{"compound": "monoclinic MgLiRbO2", "space_group": "No. 12", "method": "GGA-PBEsol", "remark": "doubtful", "hole mass (harmonic mean over directions) [m_e]": 3.006}
{"compound": "monoclinic ordered CdSiP1.5As0.5", "space_group": "No. 5", "method": "evGW0@r2SCAN", "computed smallest direct gap [eV]": 1.871}
{"compound": "orthorhombic Pt3HfSc2", "space_group": "No. 71", "method": "HSE", "formation energy [eV/atom]": -1.35}
{"compound": "rhombohedral B6Si", "space_group": "No. 166", "method": "GGA-PBEsol", "lowest optical phonon at the zone centre (negative if imaginary) [cm⁻¹]": 186.5}
{"compound": "trigonal Bi2CeLi3", "space_group": "No. 164", "system": "(10-10) biaxial strain, ε = -0.75%", "method": "PET-OMat-S (machine-learned potential)", "remark": "without LO-TO splitting", "highest zone-center phonon [cm-1]": 350}
{"compound": "LaScSbTe", "space_group": "R3m", "method": "GGA-PBEsol", "bulk modulus [GPa]": 64}
{"compound": "cubic ZnCo4Sc", "space_group": "No. 216", "system": "+3% strain applied along the [111] axis", "method": "PBEsol+SOC", "magnetic moment [μB/atom]": 0.78}
{"compound": "cubic Li3Sb (lithium antimonide)", "space_group": "No. 225", "system": "(001) biaxial strain, ε = +2%", "method": "GW (G0W0@PBE)", "computed band gap [eV]": 1.25, "experiment": "unstrained Li3Sb (β, Fm-3m): band gap 1.25 eV"}
{"compound": "γ-CuTi", "system": "(110) biaxial strain, ε = +3%", "method": "GGA-PBEsol", "remark": "without LO-TO splitting", "highest zone-center phonon [cm-1]": 294}
{"compound": "monoclinic ordered LiInS0.5Te1.5", "space_group": "No. 5", "method": "r2SCAN+D3(BJ)-ATM", "computed band gap [eV]": 1.91}
{"compound": "orthorhombic CdNa2I4", "space_group": "No. 65", "method": "r2SCAN+D4", "formation energy [eV/atom]": -1.34}
{"compound": "triclinic Ag2HPS4", "space_group": "No. 1", "method": "PET-MAD-S 1.6 (machine-learned potential)", "remark": "without LO-TO splitting", "highest zone-center phonon [cm-1]": 2539}
{"compound": "trigonal TaGe", "space_group": "No. 156", "method": "r²SCAN", "remark": "doubtful: it relaxed to a cell whose proportions differ from the given one's by over 8%; without LO-TO splitting", "highest zone-center phonon [cm-1]": 256}
{"compound": "AuAg", "space_group": "P-6m2", "method": "PET-OMAD-S (machine-learned potential)", "bulk modulus [GPa]": 140}
{"compound": "tetragonal HgSr2P2", "space_group": "No. 139", "method": "PET-OMat-S (machine-learned potential)", "shear modulus (Hill average) [GPa]": 9.95, "Young's modulus (Hill average) [GPa]": 27.18, "elastic constant C11 [GPa]": 65.06, "elastic constant C12 [GPa]": 25.53, "elastic constant C13 [GPa]": 8.06, "elastic constant C33 [GPa]": 90.83}
{"compound": "orthorhombic ordered K0.5Rb0.5AgO2", "space_group": "No. 38", "system": "at a pressure of 10 GPa", "method": "GGA-PBEsol", "remark": "without LO-TO splitting", "highest zone-center phonon [cm-1]": 632}
{"compound": "orthorhombic TiW2", "space_group": "No. 63", "method": "r²SCAN", "volume [Å³/atom]": 15.9}
{"compound": "tetragonal NiLaAs", "space_group": "No. 109", "method": "HSE", "density of states within about 0.2 eV of the Fermi level [states/eV per atom]": 0.245}
{"compound": "rhombohedral ordered Mg1.5Zn0.5TiO4", "space_group": "No. 166", "method": "GGA-PBEsol", "formation energy [eV/atom]": -2.75}
{"compound": "HfTiC", "space_group": "Fmmm", "method": "HSE", "volume [Å³/atom]": 13.1}
{"compound": "wolframite-type scandium niobate", "method": "ωB97X", "computed smallest direct gap [eV]": 10.30, "experiment": "band gap 4.8 eV (monoclinic wolframite-type, powder, UV-vis diffuse reflectance)"}
{"compound": "ilmenite-type MnGeO3", "space_group": "R-3", "method": "HSE", "lowest optical phonon at the zone centre (negative if imaginary) [cm⁻¹]": 157.1}
{"compound": "tetragonal MnPt", "space_group": "No. 123", "system": "-0.8% strain applied along the [001] axis", "method": "r²SCAN", "energy relative to the unstrained cell [meV/atom]": 0.421, "uniaxial stress, positive in tension [GPa]": -0.955}
{"compound": "tetragonal Zr2HfY", "space_group": "No. 123", "method": "PBEsol+SOC", "formation energy [eV/atom]": 0.14}